First-principles data

TiAl2MgO6 [R3]; r²SCAN; volume 9 Å³ per atom
Ga3Au5Ba2 [P-4m2]; r²SCAN; volume 23 Å³ per atom
C4H2O3 [P212121]; r2SCAN+rVV10; volume 11 Å³ per atom; vs measured: volume = 11.48 Å³/atom (130 K, diffraction)
CaMgAg4 [F-43m]; r²SCAN; volume 21 Å³ per atom
Sn2AuIrLa [P4/nmm]; r²SCAN; volume 23 Å³ per atom
Gd2GeCl2 [P-3m1]; r2SCAN+rVV10; volume 27 Å³ per atom
PdNb8 [Fmmm]; r²SCAN; volume 18 Å³ per atom
Mn5Pd6Zn [Immm]; r²SCAN; volume 15 Å³ per atom
AuGeP [C2]; r²SCAN; volume 20 Å³ per atom
Ga2Cu5Mg [P4/mmm]; r²SCAN; volume 13 Å³ per atom
YSrNaCl6 [P-31c]; r2SCAN+rVV10; volume 28 Å³ per atom
Rh4Ni3Mn [Pmma]; r²SCAN; volume 13 Å³ per atom